MoReSn2S8 (space group Pmm2)
functional: DFT-LDA
calculated bandgap energy: 0.00 eV

ordered GaSe0.75S0.25 (space group Pm)
functional: SevenNet-l3i5+D3(BJ) (machine-learned potential)
Hill-averaged shear modulus GH: 15.09 GPa
isotropic Young's modulus in the Voigt–Reuss–Hill (VRH) scheme: 39.42 GPa
Poisson's ratio (Voigt–Reuss–Hill average): 0.306

BiSb5Se9, two-dimensional crystal, uniaxial ΔL/L0 = +2.4% along the in-plane direction orthogonal to a shortest lattice vector
functional: WC
CBM depth below vacuum: 5.10 eV

BiSb3Se2Te4, sheet
functional: GGA-PBE
valence band maximum below the vacuum level: 5.11 eV

In4Te2SeS (space group P3m1), P3m1 order with 25% unlike pairs
functional: DFT-LDA
atomic volume: 30.5 A^3/atom

moly disulfide, two-dimensional crystal, biaxially strained in plane by +1.5%
functional: DFT-LDA
valence band maximum below the vacuum level: 6.15 eV

ordered MoS0.5Se0.5Te (space group Cm), shear strain of +6.75% between the [100] and [010] directions
functional: rVV10
hole effective mass (harmonic mean over directions): 1.411 m_e
E(ε) − E(0): 5.137 meV per atom
shear component of the stress tensor: 0.939 GPa

GeZrO3 (space group Pm-3m)
functional: GGA-PBEsol
remark: doubtful; without LO-TO splitting
top zone-centre optical mode: 623 1/cm

Pb6SnSe7 (space group I4/mmm), [001] axis strained uniaxially by +1%
functional: GFN1-xTB (tight binding)
atomic volume: 25.7 A^3/atom

KYS2 (space group R-3m), +3% uniaxial strain along [1-100], other dimensions held
functional: GGA-PBE
remark: without LO-TO splitting
top zone-centre optical mode: 256 1/cm

PbSrZrSnO6 (space group P4/mmm)
functional: GGA-PBEsol
atomic volume: 13.8 A^3/atom

CdHgS2 (space group P3m1), +0.8% biaxial strain in the (10-10) plane
functional: Stillinger-Weber (force field)
atomic volume: 25.2 A^3/atom

SnS2 (space group Fd-3m)
functional: GGA-PBEsol
atomic volume: 23.1 A^3/atom

FeB-type YNi
functional: GGA-PBE
formation enthalpy: -0.45 eV per atom

ordered AlIn0.5Ga0.5S3 (space group P-6m2)
functional: MACE-MPA-0 (machine-learned potential)
bulk modulus: 80 GPa

MnPbS2 (space group C2/m)
functional: DFT-LDA
remark: doubtful
average electron effective mass: 0.31 m_e

IrCo (space group R-3m), +1.2% uniaxial strain along [0001]
functional: optB88-vdW
net magnetization: 0.00 μB/atom

GaSc2BN4 (space group P3m1)
functional: PET-OMAD-S (machine-learned potential)
formation enthalpy: -0.95 eV per atom

gallium orthovanadate (space group Cmmm)
functional: MACE-MPA-0 (machine-learned potential)
atomic volume: 10.3 A^3/atom

InAlO3 (space group R-3c)
functional: SevenNet-l3i5 (machine-learned potential)
lowest zone-center optical phonon frequency (negative if imaginary): -151.1 1/cm

ordered Mg0.375Zn0.625O (space group P3m1), P3m1 ordering, 38% unlike pairs
functional: GGA-PBEsol
calculated lowest direct band-gap energy E_dir: 1.382 eV

ordered Mg0.5Cd0.5Se (space group R3m), constrained to the MgZnSe2 lattice
functional: GGA-PBE
remark: without LO-TO splitting
top zone-centre optical mode: 316 1/cm

ordered W0.25Mo0.75Se2 (space group P-6m2)
functional: HSE06@PBE
calculated lowest direct band-gap energy E_dir: 1.938 eV

pyrite-type CdS2
functional: r2SCAN meta-GGA
calculated lowest direct band-gap energy E_dir: 1.807 eV

ZnSnS2 (space group P-6m2), pressurized to 1.5 GPa
functional: rev-vdW-DF2
atomic volume: 25.8 A^3/atom

PdPt3SiGe3 (space group Pm)
functional: r2SCAN meta-GGA
mean density of states in a window of roughly ±0.2 eV centred on EF: 0.228 states/eV per atom

TiTaNbCo9 (space group P4mm)
functional: MACE-MPA-0 (machine-learned potential)
bulk modulus: 216 GPa

wurtzite ZnSe (space group P63mc)
functional: r2SCAN meta-GGA
atomic volume: 22.7 A^3/atom
experiment: volume = 22.39 Å³/atom (diffraction)

TiVO4 (space group I-4m2)
functional: GGA-PBE
mean density of states in a window of roughly ±0.2 eV centred on EF: 0.479 states/eV per atom
spin polarization P close to the Fermi level: 91.90 %
highest spin moment of any atom: 1.041 μ_B

YbSnWO6 (space group P4mm)
functional: GGA-PBEsol
remark: doubtful
calculated bandgap energy: 0.00 eV

Sn3ZnO4, two-dimensional crystal, biaxially strained in plane by +4.5%
functional: revPBE+D3(BJ)
remark: doubtful
valence band maximum below the vacuum level: 5.02 eV

PtCu (space group P3m1), under biaxial strain of +2.25% in the (0001) plane
functional: SCAN
calculated bandgap energy: 0.00 eV